{"compound": "omega-Ti", "system": "(0001) biaxial strain, ε = -1%", "method": "MEAM (force field)", "remark": "without LO-TO splitting", "highest zone-center phonon frequency [cm-1]": 264}
{"compound": "fergusonite LaNbO4", "space_group": "C2/c", "observed": "highest zone-centre phonon 803 cm⁻¹ (at room temperature, by Raman spectroscopy, on a polycrystal)", "method": "PET-OMAD-S (machine-learned potential)", "remark": "without LO-TO splitting", "highest zone-center phonon frequency [cm-1]": 760}